Computed values

Q: What does r2SCAN+D3(BJ) give for krypton (space group R3̄m, No. 166)?
A: The bulk modulus is 3 GPa.
In the lab, Kr (fcc, Fm-3m) shows a bulk modulus of 3.5 GPa (0 K, adiabatic).

Task: estimate the HSE06 result for Pd₃Se₂ (space group R32, No. 155).
Answer: bulk modulus 94 GPa

Task: estimate the PET-OMat-S (machine-learned potential) result for La₂PdPtGa₄Al₈ (space group I4/mmm, No. 139).
Answer: bulk modulus 85 GPa

Q: What does PBEsol give for NaLi2YP2 (space group P-3m1) (on the lattice of NaLi2AcP2)?
A: The bulk modulus is 13 GPa.

Q: What does EAM (force field) give for WCo5PtAl (space group Amm2)?
A: The bulk modulus is 186 GPa.

Task: estimate the PET-OMat-S (machine-learned potential) result for Sc₄TiMnPt₆ (space group P3̄m1, No. 164).
Answer: bulk modulus 140 GPa

Q: What does LDA give for Mg₂NiCu (space group Fm3̄m, No. 225)?
A: The bulk modulus is 91 GPa.

Q: What does PBEsol give for rock salt zinc oxide?
A: The bulk modulus is 189 GPa.
Experiment gives ZnO (Fm-3m) a bulk modulus of 202.5 GPa (powder, 300 K, high-pressure X-ray diffraction).

Task: estimate the PBEsol result for Hf₂Ti₂N (space group Cmmm, No. 65).
Answer: bulk modulus 151 GPa

Task: estimate the PET-OMat-S (machine-learned potential) result for Co4ZnIn3 (space group P4/mmm).
Answer: bulk modulus 131 GPa

Task: estimate the PBEsol result for W2RuCo2Si4 (space group P3m1).
Answer: bulk modulus 216 GPa

Task: estimate the MACE-MPA-0 (machine-learned potential) result for Mo₄Fe (space group I4/m, No. 87).
Answer: bulk modulus 236 GPa

Q: What does rev-vdW-DF2 give for strontium indate (space group R3̄m, No. 166) (at the lattice parameters of SrBi₂O₄) (remark: doubtful: a control may not isolate what it is meant to, or may not be quite as described)?
A: The bulk modulus is 31 GPa.

Task: estimate the PBEsol result for Mg₂Sc₂Au (space group I4/mmm, No. 139).
Answer: bulk modulus 60 GPa

Task: estimate the HSE06 result for YAgAl (space group Imm2, No. 44).
Answer: bulk modulus 77 GPa

Task: estimate the r2SCAN result for Ba₃EuTi₄O₁₀ (space group I4/mmm, No. 139).
Answer: bulk modulus 133 GPa

Q: What does MACE-MPA-0 (machine-learned potential) give for IrPd₃Ni (space group Cm, No. 8)?
A: The bulk modulus is 193 GPa.

Q: What does PBEsol give for C₁₄H₁₈Br₂At₂N₂ (space group P1̄, No. 2)?
A: The bulk modulus is 4 GPa.

Q: What does MACE-MPA-0 (machine-learned potential) give for Fe3Co2Al3 (space group R3m)?
A: The bulk modulus is 179 GPa.

Task: estimate the PBEsol result for yuanjiangite (AuSn).
Answer: bulk modulus 90 GPa

Task: estimate the HSE06 result for MnNiS₂O₈ (space group P3̄m1, No. 164).
Answer: bulk modulus 99 GPa

Q: What does PBEsol give for NaBaLaBr₆ (space group P3, No. 143)?
A: The bulk modulus is 31 GPa.

Q: What does PET-OMat-S (machine-learned potential) give for IrAg₂CuAl₄ (space group P3m1, No. 156)?
A: The bulk modulus is 115 GPa.

Task: estimate the r2SCAN result for barium stannate (space group Pm3̄m, No. 221) (12 GPa).
Answer: bulk modulus 214 GPa
In experiments on BaSnO3 (cubic, Pm-3m) at ambient pressure, the bulk modulus is 146 GPa (ceramic).